Zr3Pd [Pm-3n] by SevenNet-0 (machine-learned potential) -> volume per atom 20.5 Å³ per atom
Hf4AlC2As [No. 187] by PET-OMat-S (machine-learned potential) -> volume per atom 16.3 Å³ per atom
Ti3PbO [No. 221] by SevenNet-0 (machine-learned potential) -> volume per atom 15.1 Å³ per atom
GaB4AsSb4 [No. 8] by DFT-r2SCAN -> volume per atom 19.0 Å³ per atom
LuAg7O12 [Im-3] by DFT-PBEsol -> volume per atom 11.7 Å³ per atom
Y2Ir6Al [No. 12] by DFT-PBEsol -> volume per atom 17.1 Å³ per atom
Hf2Pt3Cu3 [No. 47] by DFT-PBEsol -> volume per atom 15.0 Å³ per atom
orthorhombic Ti3Sn by AM05 -> volume per atom 17.3 Å³ per atom
InBi [No. 129], biaxial ε∥ = +2.4%, (110) plane by mBEEF -> volume per atom 31.9 Å³ per atom [measured: unstrained InBi (P4/nmm): volume = 29.88 Å³/atom (diffraction)]
COTe [No. 160] by HSE06+D3 -> volume per atom 30.2 Å³ per atom
Hf6NO [R-3] by DFT-PBEsol -> volume per atom 16.9 Å³ per atom
Sb3S3O2 [No. 139], biaxial ε∥ = -3%, (001) plane by SevenNet-0+D3(BJ) (machine-learned potential) -> volume per atom 18.3 Å³ per atom
V4TiC5 [No. 166] by GFN1-xTB (tight binding) -> volume per atom 8.8 Å³ per atom
MgPb4SSe4 [No. 87], biaxial ε∥ = +0.5%, (001) plane by DFT-r2SCAN -> volume per atom 27.6 Å³ per atom
A15 Ti3Ir [Pm-3n], +2% uniaxial strain along [001] by MACE-MPA-0 (machine-learned potential) -> volume per atom 15.4 Å³ per atom [measured: unstrained Ti3Ir (Pm-3n): volume = 15.64 Å³/atom (diffraction)]
C8H4Cr2Se8P2 [Cmce] by r2SCAN+rVV10 -> volume per atom 22.7 Å³ per atom